Computed values

Ti2Nb3Fe10Sn5 in I4/mmm | r2SCAN | E_f: -0.1 eV atom⁻¹
orthorhombic Ta3LiN4 in Pmma | r2SCAN | total magnetic moment per atom: 0.0 μ_B/atom
trigonal Fe2TmTe4 in P-3m1, double counting: fixed, bands: pbesol, kelvin: 600 | PBEsol+DMFT at 600 K with a fixed double counting, paramagnetic (remark: 4f levels left out; 4f moments left out) | DMFT gap in the paramagnetic phase: 0.0 eV | largest long-lived local moment along one axis in paramagnetic DMFT: 2.93 μB | largest DMFT instantaneous local moment m_inst along the spin quantisation axis: 3.06 μB
Li4InO2 in P-3m1 | r2SCAN | average volume per atom: 13 A^3/atom
CsRb3CaCr3Br6Cl6 in R-3 | r2SCAN+rVV10 | ρ: 3.76 g/cc | E_hull (compound itself excluded from the hull): 19 meV atom⁻¹ | atomisation energy per atom: 3.51 eV atom⁻¹
rhombohedral Mo5O12 in R-3c | r2SCAN+U | maximum local magnetic moment: 1.63 μB | volume magnetization μ0M: 0.00 T | energetic preference for ferromagnetism over the lowest-lying alternative ordering: -29.2 meV per magnetic atom
monoclinic InSbO3 in P21/c | r2SCAN+rVV10 | calculated Eg^dir: 1.61 eV
InSn2Te in P-3m1 | r2SCAN+rVV10 | ρ: 5.56 g/cc | E_hull (compound itself excluded from the hull): 18 meV atom⁻¹ | atomisation energy per atom: 3.19 eV atom⁻¹ | N(EF): 0.00 per eV per atom
Y2O3 in Fddd | r2SCAN | average volume per atom: 16 A^3/atom [observed: Y2O3 (Ia-3): volume = 14.87 Å³/atom (diffraction)]
tetragonal Sn2GeAs4 in I-42m | r2SCAN+rVV10 | average volume per atom: 26 A^3/atom
trigonal BeMn6Nb6Si3As2 in P3 | r2SCAN | calculated energy band gap: 0.0 eV
monoclinic AlMn3LaN4 in P2/m | r2SCAN | average volume per atom: 12 A^3/atom
triclinic NbAu2BaS4 in P1 | r2SCAN | E_f: -1.1 eV atom⁻¹
tetragonal iron monoaluminide in P4/mmm | r2SCAN | total magnetic moment per atom: 0.0 μ_B/atom
orthorhombic SnFe3 in Pmmn | r2SCAN | total magnetic moment per atom: 2.0 μ_B/atom [observed: SnFe3 (P63/mmc): net moment = 1.7 μB/atom (at 2 K, by SQUID magnetometry, on a single crystal)]
monoclinic V2IrO5 in Pm | r2SCAN+U | ρ: 7.46 g/cc | E_hull (compound itself excluded from the hull): 77 meV atom⁻¹ | N(EF): 0.18 per eV per atom
NbMn2C2 in R-3m, (01-18) surface | r2SCAN | vacuum work function: 4.0 eV
tetragonal SnTiMn2Ba4O11 in P42/mmc | r2SCAN | E_f: -2.7 eV atom⁻¹
monoclinic RuInSrO5 in C2/m | r2SCAN | total magnetic moment per atom: 0.0 μ_B/atom
hexagonal CrTiGe in P-62m, double counting: fixed, kelvin: 600 | PBEsol+DMFT at 600 K with a fixed double counting, paramagnetic | DMFT gap in the paramagnetic phase: 0.0 eV | DMFT mass enhancement: 2.00 | γ per formula unit (DMFT): 26.4 mJ/(mol K²) | largest long-lived local moment along one axis in paramagnetic DMFT: 1.10 μB | largest DMFT instantaneous local moment m_inst along the spin quantisation axis: 2.28 μB
tetragonal SnSe3 in I4/mmm | r2SCAN+rVV10 | E_f: -0.1 eV atom⁻¹
monoclinic Ir2Os6NbTa in C2 | r2SCAN | G: 197 GPa | modulus of elasticity: 499 GPa
V5Mn2Zn3 in P4/mmm | r2SCAN | total magnetic moment per atom: 0.0 μ_B/atom
orthorhombic dititanium trioxide in Fddd | r2SCAN | calculated energy band gap: 0.0 eV [observed: Ti2O3 (corundum, R-3c): band gap = 0.1 eV (approximate, low-temperature insulating phase)]
triclinic HfInAuF6 in P-1 | r2SCAN | E_f: -3.1 eV atom⁻¹
trigonal IrTiMnO6 in P-31m | r2SCAN+U | ρ: 7.26 g/cc | E_hull (compound itself excluded from the hull): 95 meV atom⁻¹ | N(EF): 0.31 per eV per atom
tetragonal CoSrP in I41md, (110) face | r2SCAN | surface formation energy: 0.8 J/m²
monoclinic AlVO4B in P21/c | r2SCAN+DMFT at 600 K, paramagnetic | largest DMFT instantaneous local moment m_inst along the spin quantisation axis: 3.01 μB | largest long-lived local moment along one axis in paramagnetic DMFT: 2.94 μB | Eg (DMFT, paramagnetic): 3.5 eV
rhombohedral Sb2Po2S in R-3m, (0001) face | r2SCAN+rVV10 | surface formation energy: 0.2 J/m²
hexagonal VTi3N4 in P63/mmc | r2SCAN | calculated energy band gap: 0.0 eV
rhombohedral AlBe3Ni8Si4 in R3, (11-23) face, without spin polarization | r2SCAN | surface formation energy: 2.3 J/m²
triclinic WInO3 in P-1 | PET-MAD, harmonic, on a structure that the potential relaxed and DFT didn't | lowest Γ-point optical phonon frequency from a machine-learned potential (negative if imaginary): 64 cm-1 | ω_max(Γ) (MLIP, no LO-TO splitting): 757 cm-1 | lowest phonon frequency at cell-doubling wavevectors from a machine-learning potential (negative if imaginary): 36 cm-1 | MLIP minimum phonon frequency ω_min (negative if imaginary, otherwise 0): 0 cm-1 | maximum phonon frequency (machine-learning potential): 757 cm-1 | mean phonon frequency ⟨ω⟩ (MLIP): 332 cm-1